Crystal  Space group  System  Theory  Computed Eg [eV]  experiment
Al1 As2 In2 Sb1(11-20) slab  P3m1  slab thickness = 4.3 Å  PBEsol  1.48  -
C1 Hf1 N2 Nb2  Imm2  -  PBEsol  0.00  -
Mg1 O4 Zn3(11-20) slab  P3m1  slab thickness = 8.1 Å  PBEsol  1.64  Mg0.25Zn0.75O (alloy, wurtzite, P63mc): band gap 3.8 eV (film, 300 K, optical absorption)
orthorhombic LiGaS₂(100) slab  -  slab thickness = 13.1 Å  PBE0@PBE  4.36  bulk LiGaS2 (Pna21): band gap 4.15 eV
Al1 Ga1 N4 Y2  Cm  -  HSE06@PBE  2.41  -
Co1 Ni1 Si2(010) slab  Pmc2₁  slab thickness = 5.8 Å  r2SCAN  0.00  -
Ag1 Au2 Sn3  P-6m2  -  RPBE  0.00  -
As2 Ga1 In2 N8 Sc3  Pm  -  PBEsol  0.00  -